Simulation summary

Calculations on GaB$_{3}$P$_{4}$ [Cm] with PBE0 yield a calculated smallest direct gap of 2.300 eV. With PET-OMAD-S (machine-learned potential), we obtain for TaHfSi$_{2}$ [Cmmm] (remark: without LO-TO splitting) a top optical phonon of 367 cm-1. Calculations on ZrGeO4 [I-4m2] with PBE yield a mean electron mass of 0.63 m_e. With HSE06, we obtain for Sn$_{2}$Mo [P6$_{2}$22] ((0001) biaxial strain, ε = -0.8%) a calculated band gap of 0.7 eV. Calculations on CoFe [P-6m2] with WC yield a density of states within about 0.2 eV of the Fermi level of 1.615 states/eV per atom, a mean Fermi velocity of 2.200 10⁵ m/s, a spin polarisation near the Fermi level of -51.03 % and a largest spin moment on one atom of 2.310 μB. In the lab, CoFe (Pm-3m) shows an ordered moment of 2.9 μB (for Fe, ordered alloy, neutron diffraction and magnetometer). With Stillinger-Weber (force field), we obtain for Zn$_{7}$S$_{6}$Se [Imm2] ((001) biaxial strain, ε = -0.5%) a volume of 20 Å³/atom. With PBEsol, we obtain for BaMnAsBi [I4/mmm] an energy of formation of -0.6 eV/atom. With MACE-MPA-0 (machine-learned potential), we obtain for PbSnO$_{3}$ (lead metastannate) [Amm2] (-3% uniaxial deformation along [001]) an energy relative to the unstrained cell of 6.250 meV/atom and a uniaxial stress, positive in tension of -4.758 GPa. With revTPSS, we obtain for In$_{5}$Ag$_{7}$ [Imm2] (+2.4% axial strain along [100] at fixed cross-section) a calculated band gap of 0.0 eV. Calculations on Ga$_{3}$InS$_{4}$ [P3m1] (at the lattice parameters of InGa$_{3}$Se$_{4}$) with HSE06@PBE yield a calculated band gap of 1.3 eV. Calculations on InGa$_{3}$N$_{4}$ [I4/mmm] with PBEsol yield an energy of formation of 0.0 eV/atom. Calculations on CoZnO2 [R-3m] (started as R-3m) with LDA (remark: doubtful: it includes the strain energy of another functional's geometry) yield an energy of formation of -1.2 eV/atom. With PBE0, we obtain for Cd$_{2}$Mg$_{2}$TeSe$_{3}$ [R3m] a calculated smallest direct gap of 2.485 eV. With r²SCAN, we obtain for Sc5AlN6 [C2/m] an energy of formation of -2.0 eV/atom. With PBE, we obtain for Cs$_{2}$HfCl$_{6}$ (cesium hafnium chloride) [Fm-3m] (at the lattice parameters of Cs$_{2}$GeCl$_{6}$) a lowest optical phonon at the zone centre (negative if imaginary) of 40.87 cm⁻¹, a mean electronic relative permittivity of 2.796, a long-wavelength refractive index (mean over directions) of 1.672 and a birefringence (extraordinary less ordinary index) of 0.000. Calculations on ZnMg$_{3}$O$_{4}$ [C2/m] ((001) biaxial strain, ε = -1.2%) with PBEsol yield a calculated smallest direct gap of 3.717 eV. Calculations on GeSi2 [Cm] with PBEsol yield a volume of 21 Å³/atom. With r²SCAN, we obtain for Al$_{2}$Hf$_{4}$CN [P-3m1] ((0001) biaxial strain, ε = +1%) a density of states within about 0.2 eV of the Fermi level of 0.335 states/eV per atom. With PBE+D3(BJ), we obtain for NbGaS$_{4}$ [P2/m] ((100) biaxial strain, ε = -1.5%) a volume of 19 Å³/atom. Calculations on Bi$_{2}$AlIn [R3m] with PBE+D3 yield an elastic constant C44 of 16.41 GPa, a Poisson's ratio (Hill average) of 0.297, a longitudinal speed of sound in a polycrystal of 3.118 km/s, a transverse speed of sound in a polycrystal of 1.676 km/s and an elastic Debye temperature of 168.7 K. Calculations on layered lithium nickel oxide ((0001) biaxial strain, ε = +1.6%) with PBEsol yield a density of states within about 0.2 eV of the Fermi level of 0.585 states/eV per atom, a mean Fermi velocity of 1.592 10⁵ m/s, a spin polarisation near the Fermi level of 99.83 %, a largest spin moment on one atom of 0.736 μB, an energy relative to the unstrained cell of 4.054 meV/atom and a mean in-plane stress, positive in tension of 5.219 GPa. Calculations on RuCu$_{2}$Ti$_{3}$ [Pmmn] with PW91 yield a volume of 15 Å³/atom. Calculations on Mn$_{5}$C$_{2}$ [C2/c] ((001) biaxial strain, ε = +3%) with MACE-MPA-0 (machine-learned potential) yield a volume of 9 Å³/atom. Measurements on unstrained Mn5C2 (C2/c) find a volume of 9.66 Å³/atom (298 K, diffraction). Calculations on cubic cesium antimonide [Fm-3m] with PBE (remark: without LO-TO splitting) yield a top optical phonon of 65 cm-1.